Calculated properties

We ran r²SCAN on TiTe2O6 [P21/c] and found that its calculated direct band gap is 1.98 eV.
When NaP₂N₃F₂ [Cm, monoclinic] is calculated with HSE, the calculated direct band gap is 6.75 eV, the crystal density is 2.38 g cm⁻³ and the energy relative to competing phases is -29 meV atom⁻¹.
When CsRbAu₂O₂ [Fmm2, orthorhombic] is calculated with HSE, the calculated direct band gap is 2.66 eV.
We ran r²SCAN on Na₃Fe₂CuAs₃ [Cmme, orthorhombic] and found that its calculated direct band gap is 0.71 eV.
When IrSeI [P3m1, trigonal] is calculated with HSE, the calculated direct band gap is 1.66 eV.
We ran HSE on KLiBe₂F₆ [C2/c, monoclinic] and found that its calculated direct band gap is 10.09 eV.
When CaGa₂Se₄ [Cc, monoclinic] is calculated with HSE, the calculated direct band gap is 3.09 eV.
We ran HSE on Na₆(C₂)(CN₂)₂ [C2/m, monoclinic] and found that its calculated direct band gap is 4.82 eV.
We ran HSE on CsCl-type KBr and found that its calculated direct band gap is 5.63 eV. Experimentally, KBr (Fm-3m) has a band gap of 7.4 eV.
We ran HSE on MnPd₂F₆ [P-31m, trigonal] and found that its calculated direct band gap is 2.87 eV and its crystal density is 5.22 g cm⁻³.
We ran HSE on Cs₃ReO₅ [Cmcm, orthorhombic] and found that its calculated direct band gap is 4.13 eV.
When Sr2CuTaO6 [I4/m] is calculated with HSE, the calculated direct band gap is 2.56 eV and the crystal density is 7.08 g cm⁻³.